Calculated properties

R-niobium(V) oxide, under uniaxial strain of -1% in the [001] direction | PBEsol (remark: without LO-TO splitting) | ω_max(Γ) 810 cm^-1 [experimental value: unstrained Nb2O5 (N, C2/m): highest zone-centre phonon 995 cm⁻¹ (298 K)]
CsLiGeF6 (space group P312), +1.5% biaxial strain in the (0001) plane | SevenNet-l3i5 (machine-learned potential) | cell volume per atom 17.9 Å3/atom
Ta5Au (space group C2/m) | PBEsol | Debye temperature (elastic) 254.6 K
Nb4InAlC2 (space group P-6m2) | PBEsol | DOS near EF (about ±0.2 eV) 0.434 states/eV per atom | shear modulus (VRH average) 114.3 GPa | Young's modulus (Voigt–Reuss–Hill average) 282.9 GPa | single-crystal elastic constant C11 323.1 GPa | single-crystal elastic constant C12 88.45 GPa | single-crystal elastic constant C13 123.9 GPa
Ca2SiF8 (space group C2/m) | SevenNet-0 (machine-learned potential) | shear modulus (VRH average) 22.57 GPa | Young's modulus (Voigt–Reuss–Hill average) 60.20 GPa | ν_VRH 0.334 | polycrystalline P-wave velocity 5.427 km s⁻¹ | transverse wave speed cT in a polycrystalline solid 2.712 km s⁻¹ | Debye temperature (elastic) 387.2 K
Ga4Ca2Sr (space group Immm) | HSEsol | calculated E_gap 0.00 eV
OsTiTe (space group F-43m) | vdW-DF3-opt1 | cell volume per atom 19.3 Å3/atom
Mg3Hg4Se2Te5 (space group R3m) | AM05 (remark: doubtful: it includes the strain energy of another functional's geometry) | ΔHf -0.49 eV atom⁻¹
D022 Ni3Mo (space group I4/mmm) | EAM (force field) | single-crystal elastic constant C11 136.3 GPa | single-crystal elastic constant C12 198.1 GPa | single-crystal elastic constant C13 127.5 GPa | single-crystal elastic constant C33 159.7 GPa | single-crystal elastic constant C44 90.60 GPa
dhcp palladium, under uniaxial strain of +1.6% in the [11-20] direction | GFN1-xTB (tight binding) | cell volume per atom 15.9 Å3/atom [experimental value: unstrained Pd (Fm-3m): volume 14.75 Å³/atom (diffraction)]
spinel nickel germanate | PBEsol0 | calculated E_gap 4.54 eV
MoLa6O12 (space group R-3), ε_biax = -0.75% in the (10-10) plane | r2SCAN | lowest optical-branch frequency at the BZ center (negative for an imaginary mode) 83.05 cm^-1 | direction-averaged optical dielectric constant 4.599 | polarization-averaged long-wavelength refractive index 2.145